1. AgCuZnPbTe4 (I-4): DFT (r2SCAN) heat of formation -0.23 eV per atom
2. Ti2CuAg3 (P-6m2), -0.75% isotropic strain within the (11-20) plane: hybrid DFT (HSE06) mean atomic volume 16.0 Å3/atom
3. ScRuCoIn (F-43m): hybrid DFT (HSE06) elastic stiffness c44 82.86 GPa, Poisson's ratio ν_H in the Hill approximation 0.288, longitudinal wave velocity of the polycrystalline aggregate 5.532 km s⁻¹, transverse sound velocity v_t of the polycrystalline aggregate 3.019 km s⁻¹, Debye temperature Θ_D from the average sound velocity 401.4 K
4. Ba2Zn3 (Immm), fixed Ca2Zn3 cell: mBEEF DOS near E_F (about ±0.2 eV) 0.494 states/eV per atom
5. Au2Zn (I4/mmm): DFT (r2SCAN) mean atomic volume 16.3 Å3/atom
6. Nb3Fe3Ni3InGa2 (Imm2): r2SCAN+rVV10 heat of formation -0.18 eV per atom
7. HfZnGa2 (P4/mmm): hybrid DFT (HSE06) Debye temperature Θ_D from the average sound velocity 348.1 K
8. Ta6Zn2GaAl3 (C2): DFT (LDA) DOS near E_F (about ±0.4 eV) 0.433 states/eV per atom
9. zirconium monotelluride (P4/nmm): optB88-vdW lowest zone-centre optic mode frequency (negative when imaginary) 59.97 cm-1
10. In2GaAlP2As2 (Cm): evGW0@r2SCAN computed bandgap 1.57 eV
11. Ba2CdB2O6 (C2/m): DFT-PBEsol mean atomic volume 13.4 Å3/atom
12. Al2SnSe (I-42d): r2SCAN+D3(BJ) computed bandgap 1.37 eV
13. LaRhH6 (R-3m): DFT (LDA) mean atomic volume 8.6 Å3/atom
14. KMgSb (P6_3/mmc): WC mean atomic volume 33.7 Å3/atom; vs measured: KMgSb (P4/nmm): volume 31.65 Å³/atom (diffraction)
15. NaAlP2S6 (C2): HSE06+D3 computed bandgap 3.80 eV
16. YSc3Cu4 (P4/mmm): hybrid DFT (HSE06) computed bandgap 0.00 eV
17. barium disulfide (Immm): DFT-PBEsol mean atomic volume 29.0 Å3/atom; vs measured: BaS2 (C2/c): volume 29.04 Å³/atom (diffraction)
18. Hg4S3Te (R3m): DFT (r2SCAN) mean atomic volume 28.3 Å3/atom
19. Ba2Ni2SnSbGe4 (Amm2), fixed Ba2Pt2SnSbGe4 cell: DFT (r2SCAN) average nearest-neighbor distance ⟨d_NN⟩ 2.744 Å, average nearest-neighbor distance at the 5-coordinate Ni site 2.552 Å
20. magnesium carbodiimide (R-3m), +3% strain along [0001], no Poisson relaxation: DD-r2SCANH computed bandgap 6.22 eV
21. Hg2ZnSeTe2 (Imm2), under uniaxial strain of -2.4% in the [100] direction: DFT (LDA) strain energy E_s 2.752 meV atom⁻¹, uniaxial stress (+ tensile, − compressive) -1.226 GPa
22. TiMoN (Imma): DFT (r2SCAN) mean atomic volume 12.0 Å3/atom
23. BeMgCd2Te2Se2 (Cmm2): DD-RSH-CAM computed bandgap 2.27 eV
24. Mo4AlPt3 (Amm2): DFT (r2SCAN) D_calc 13.64 g/cm^3, average nearest-neighbor distance ⟨d_NN⟩ 2.675 Å, cell length a 2.733 Å, unit-cell parameter b 8.971 Å, unit-cell edge length c 9.892 Å, average nearest-neighbor distance at the 12-coordinate Al site 2.785 Å